When CsSbP$_{2}$O$_{8}$ (P$\bar{3}$, No. 147) (+1.6% uniaxial strain along [0001]) is calculated with r2SCAN, the effective mass of electrons is 1.05 m₀.

When In4Se3S (P3m1) is calculated with GW (G0W0@PBE), the calculated energy gap is 0.96 eV.

When Sn$_{2}$HfGeSi$_{2}$N$_{8}$ (Pm, No. 6) (-0.8% biaxial strain in the (001) plane) is calculated with LDA, the average volume per atom is 13.2 Å³ per atom.

We ran PET-OMat-S (machine-learned potential) on ordered Sc$_{0.75}$Al$_{0.25}$N (C2/m, No. 12) and found that its average volume per atom is 10.8 Å³ per atom.

When rock-salt SnSb (Fm-3m) (+1.6% biaxial strain in the (001) plane) is calculated with PBEsol, the softest optical mode frequency at q = 0 (negative if unstable) is 60.31 cm^-1.

We ran PET-OMat-S (machine-learned potential) on 4H-Ge and found that its average volume per atom is 24.0 Å³ per atom. In experiments on Ge (Fd-3m), the volume is 22.63 Å³/atom (diffraction).

When B4NP2As (Amm2) (at 4 GPa) is calculated with PBE, the average volume per atom is 10.6 Å³ per atom.

When Li$_{2}$MnCoP$_{2}$ (P$\bar{4}$m2, No. 115) (+1% biaxial strain in the (001) plane, other dimensions held) is calculated with PBEsol (remark: without LO-TO splitting), the maximum zone-center phonon frequency (no LO-TO splitting) is 418 cm^-1.